CsZnAs in P63/mmc by GGA-PBEsol → formation energy -0.42 eV per atom
Ca3Tl3Se2SCl3 in Cm by DFT-LDA → formation energy -1.65 eV per atom
tetragonal SnMoS4 in I-4, No. 82 by r2SCAN meta-GGA → formation energy -0.41 eV per atom
tetragonal MgSrO2 in I4_1/amd, No. 141 by MS2 (remark: doubtful: it includes the strain energy of another functional's geometry) → formation energy -2.65 eV per atom
monoclinic Hg6S5Se in C2/m, No. 12 by r2SCAN meta-GGA → formation energy -0.08 eV per atom
Rb2NaLiBr4 in P4mm by WC → formation energy -1.72 eV per atom
orthorhombic PbSi4C in Imm2, No. 44 by r2SCAN meta-GGA → formation energy 0.48 eV per atom
rhombohedral SnHfZn2O6 in R3, No. 146 by GGA-PBEsol → formation energy -2.07 eV per atom
orthorhombic NbTiGe2Si2 in F222, No. 22 by PET-MAD-S 1.6 (machine-learned potential) → formation energy -0.44 eV per atom
monoclinic MgCa2N2 in Cc, No. 9 by GGA-PBEsol → formation energy -0.79 eV per atom
D0c AlPt3 by optPBE-vdW → formation energy -0.69 eV per atom [experiment: AlPt3 (P4/mbm): formation enthalpy = -280 kJ/mol (quoted from the de Boer 1988 and Pretorius 1991 compilations)]
orthorhombic PdY2Ge in Amm2, No. 38 by HSE06 hybrid DFT → formation energy -1.05 eV per atom
YTiRh2 in P4/mmm by r2SCAN meta-GGA → formation energy -0.82 eV per atom
orthorhombic WO3 in Pbcm, No. 57 by HSE06 hybrid DFT → formation energy -2.12 eV per atom [experiment: WO3 (yellow, P21/c): formation enthalpy = -840 kJ/mol (298 K)]
rhombohedral Mg2SiGeSe6 in R3, No. 146 by LAK (remark: doubtful: it includes the strain energy of another functional's geometry) → formation energy -0.53 eV per atom
tetragonal Mg2Rb2H4ClF in I4/mmm, No. 139 by DFT-LDA → formation energy -1.00 eV per atom
tetragonal MoV4C4 in I4/m, No. 87 by GGA-PBEsol → formation energy -0.54 eV per atom
ScYS3 in R3c by BLYP → formation energy -2.23 eV per atom
Ba4Sr2ZrO8 in I4/mmm by r2SCAN+D3(BJ) → formation energy -3.07 eV per atom
trigonal PdKCsC2 in P3m1, No. 156 by HSE06 hybrid DFT → formation energy -0.04 eV per atom
hexagonal InZr4AgC2 in P-6m2, No. 187 by OFR2 → formation energy -0.68 eV per atom
tetragonal CuNbHf in P4/nmm, No. 129 by PET-OMat-S (machine-learned potential) → formation energy -0.11 eV per atom
cubic PtTa3 in Pm-3n, No. 223 by MACE-MPA-0 (machine-learned potential) → formation energy -0.45 eV per atom
trigonal Hg2Cu2MgSr in P-3m1, No. 164 by PET-OMAD-S (machine-learned potential) → formation energy -0.25 eV per atom
hexagonal InPd in P6_3/mmc, No. 194 by RPA@r2SCAN → formation energy -0.49 eV per atom [experiment: InPd (Pm-3m): formation enthalpy = -122.8 kJ/mol (powder, 320 K, liquid-tin solution calorimetry)]
CuAl2-type NiTa2 by HSE06 hybrid DFT (remark: doubtful: it includes the strain energy of another functional's geometry) → formation energy -0.22 eV per atom
trigonal Ga2Au2MgSr in P-3m1, No. 164 by PET-OMAD-S (machine-learned potential) → formation energy -0.61 eV per atom
YNiSi2 in Amm2 by GGA-PBEsol → formation energy -0.47 eV per atom
monoclinic Li3PSe3S in Cm, No. 8 by PET-MAD-S 1.6 (machine-learned potential) → formation energy -0.95 eV per atom
monoclinic ZrCu2Sr2Se5 in C2/m, No. 12 by MACE-MPA-0 (machine-learned potential) → formation energy -1.28 eV per atom
tetragonal CGe2Pb5 in I-42m, No. 121 by PBEsol+D3(BJ) (remark: doubtful: it includes the strain energy of another functional's geometry) → formation energy 0.70 eV per atom
orthorhombic NiTiZrSi3 in Amm2, No. 38 by HSE06 hybrid DFT → formation energy -0.54 eV per atom